HSE06 predicts that MnSeO₅ (C2/c) has a net spin moment of 0.4 μB per atom.

BEEF-vdW predicts that Mn₃Fe₄Co (P2/m) (at a pressure of 20 GPa) has a net spin moment of 1.5 μB per atom.

r2SCAN predicts that NiAg (Pmma) has a net spin moment of 0.3 μB per atom.

WC predicts that MgNbCo₂ (Fm3̄m) has a net spin moment of 0.2 μB per atom.

PBEsol+SOC predicts that CuGe₂O₅ (P1̄) has a net spin moment of 0.1 μB per atom.

PBEsol predicts that Co₂Ni₃Pd₃ (P2/m) (-2% uniaxial deformation along [010]) has a net spin moment of 0.8 μB per atom.

PBEsol+SOC gives URhAl (P6̄2m) (+1.5% uniaxial deformation along [0001]) a net spin moment of 0.5 μB per atom. When unstrained URhAl (P-62m) is measured, the saturation moment per atom is 0.35 μB (single crystal, 2 K, SQUID magnetometry).

r2SCAN predicts that HfMnRhFe (P4₂22) has a net spin moment of 1.1 μB per atom.